Calculated properties

| Formula | Symmetry | System | Theory | Remark | Result | experimental value |
|---|---|---|---|---|---|---|
| AgScSnS4 | Imma | - | HISS+SOC | - | calculated VBM–CBM gap 1.31 eV | - |
| Al | Fm3̄m, cubic | shear strain of +1.12% between the [001] and [110] directions | PBEsol | - | DOS within ~0.2 eV of E_F 0.385 states/eV per atom; ⟨v_F⟩ 14.86 10⁵ m/s; directionally averaged bare plasma frequency 12.38 eV; ρ × λ (directional average) 5.127 10⁻¹⁶ Ω m²; strain energy E_s 0.397 meV/atom; stress in shear 0.525 GPa | unstrained Al (Fm-3m): plasma energy 14.76 eV (Drude parameter), product of resistivity and mean free path 7.6 10⁻¹⁶ Ω m² (single crystal, by Fuchs' model, residual resistivity against thickness) |
| InAl₅P₄Sb₂ | P3m1, trigonal | - | PET-MAD-S 1.6 (machine-learned potential) | - | incompressibility 66 GPa | - |
| CsRb₂Cl₃ | P3̄m1, trigonal | - | N12 | - | wavenumber of the lowest-lying optical phonon at the Brillouin zone centre (negative if imaginary) 41.58 1/cm; mean clamped-ion dielectric constant 2.274; directionally averaged long-wavelength refractive index 1.508; birefringence (n_e − n_o) 0.001 | - |
| Sr₂YSbO₆ | C2/m, monoclinic | - | MACE-MPA-0 (machine-learned potential) | - | wavenumber of the lowest-lying optical phonon at the Brillouin zone centre (negative if imaginary) 68.53 1/cm | - |
| ScHfO2 | P63/mmc | - | r²SCAN | - | density 9.318 g/cm3; mean nearest-neighbour distance 2.232 Å; cell parameter a 3.025 Å; lattice constant c 11.49 Å; mean distance between the oxygen site and the 6 closest atoms 2.262 Å | - |
| FeC₂N₂SeS | Cm, monoclinic | - | rVV10 | not the ground state | formation energy 0.18 eV atom⁻¹ | - |
| ordered In₀.₂Ga₀.₄Al₀.₄As | I4̄m2, tetragonal | uniaxial ε_[110] = +3%, ε_⊥ = 0 | PBEsol | without LO-TO splitting | highest phonon wavenumber at q = 0 (without LO–TO splitting) 361 1/cm | - |
| MoSe2 | Pa-3 | - | HSE06 | - | calculated VBM–CBM gap 0.00 eV | MoSe2 (2H, P63/mmc): band gap 1.1 eV (indirect, bulk) |
| ordered CdS₀.₄Se₀.₄Te₀.₂ | I4̄m2, tetragonal | - | HSE06 | - | formation energy -0.72 eV atom⁻¹ | - |
| TiRu₆P₄ | P6̄m2, hexagonal | - | PBEsol | - | formation energy -0.68 eV atom⁻¹ | - |
| CdHg₂SeTe₂ | I4̄m2, tetragonal | - | Stillinger-Weber (force field) | - | incompressibility 45 GPa | - |
| CdB₂SiO₆ | R3̄, rhombohedral | keeping the CdB₂GeO₆ lattice | SCAN+rVV10 | - | calculated VBM–CBM gap 4.26 eV | - |
| LaNiAl₄Ge₂ | R3̄m, rhombohedral | - | vdW-DF-C09 | - | calculated VBM–CBM gap 0.00 eV | - |
| CaZn4Se5 | I-4m2 | - | PBEsol | doubtful: the cell is unstable against strain in DFT | c11 93.43 GPa; c12 26.55 GPa; c13 47.90 GPa; c33 82.48 GPa; c44 -56.61 GPa | - |
| ordered NaAuSe₁.₅S₀.₅ | Amm2, orthorhombic | - | PET-OMat-S (machine-learned potential) | - | formation energy -0.48 eV atom⁻¹ | - |
| MoIr3 | P63/mmc | - | OFR2 | doubtful: it includes the strain energy of another functional's geometry | formation energy -0.35 eV atom⁻¹ | - |
| SnGe2Si2 | R3m | - | PBEsol | - | incompressibility 68 GPa | - |
| ZrIn2Ga | I4/mmm | - | TPSS | - | formation energy -0.38 eV atom⁻¹ | - |
| La₅ScRh₂Zn₄ | I4mm, tetragonal | - | PBEsol | - | volume per atom 23.0 Å3/atom | - |
| Mg₂Ni₃In | R3̄m, rhombohedral | - | LDA | - | DOS within ~0.2 eV of E_F 0.624 states/eV per atom | - |
| SrTe | P6₃/mmc, hexagonal | -2.4% strain applied along the [112̄0] axis | HSE06 | - | calculated minimum vertical band gap 2.745 eV | unstrained SrTe (Fm-3m): smallest direct gap 3.6 eV (optical spectroscopy) |
| Al2PAs | P3m1 | +2.4% biaxial strain in the (0001) plane | PBEsol | - | wavenumber of the lowest-lying optical phonon at the Brillouin zone centre (negative if imaginary) 84.43 1/cm; direction-averaged lattice contribution to the thermal conductivity at 300 K 42.82 W/(m K); phonon thermal conductivity perpendicular to the c-axis at 300 K 48.15 W/(m K); c-axis lattice thermal conductivity at 300 K 32.16 W/(m K); Tr(κ_L)/3 at 300 K with zero isotopic mass variance 42.82 W/(m K) | - |
| TaRh | P4/mmm, tetragonal | keeping the TaPt lattice | PBEsol | - | DOS within ~0.2 eV of E_F 0.841 states/eV per atom; ⟨v_F⟩ 6.167 10⁵ m/s | - |
| LiNiP | P4/nmm, tetragonal | keeping the RhNiP lattice | r²SCAN | - | mean nearest-neighbour distance 2.298 Å; average distance from the Li site to the atoms in its nearest-neighbour shell 2.448 Å | - |
| TaTi3Si4 | Pm | - | WC | - | calculated VBM–CBM gap 0.00 eV | - |
| AgNi₄Sn | F4̄3m, cubic | keeping the AgCu₄Sn lattice | MACE-MPA-0 (machine-learned potential) | without LO-TO splitting | highest phonon wavenumber at q = 0 (without LO–TO splitting) 247 1/cm | - |
| BaCu2In | Pmma | - | PBEsol | - | formation energy -0.15 eV atom⁻¹ | - |
| rhombohedral perovskite BiAlO₃ | - | - | PBEsol | - | wavenumber of the lowest-lying optical phonon at the Brillouin zone centre (negative if imaginary) 81.43 1/cm; direction-averaged lattice contribution to the thermal conductivity at 300 K 4.929 W/(m K); phonon thermal conductivity perpendicular to the c-axis at 300 K 4.853 W/(m K); c-axis lattice thermal conductivity at 300 K 5.081 W/(m K); Tr(κ_L)/3 at 300 K with zero isotopic mass variance 4.929 W/(m K) | - |
| W₃Si₄ | I4/mmm, tetragonal | - | r²SCAN | - | cell parameter a 3.182 Å; lattice constant c 19.00 Å; density 11.46 g/cm3; mean nearest-neighbour distance 2.576 Å | - |
| ordered Sc₀.₂₅In₀.₃₇₅Ga₀.₃₇₅N | P3m1, trigonal | - | PET-OMAD-S (machine-learned potential) | - | volume per atom 13.6 Å3/atom | - |
| ordered HfS₂Br₁.₅Cl₀.₅ | P1, triclinic | - | DD-r²SCANH | - | calculated minimum vertical band gap 3.378 eV | - |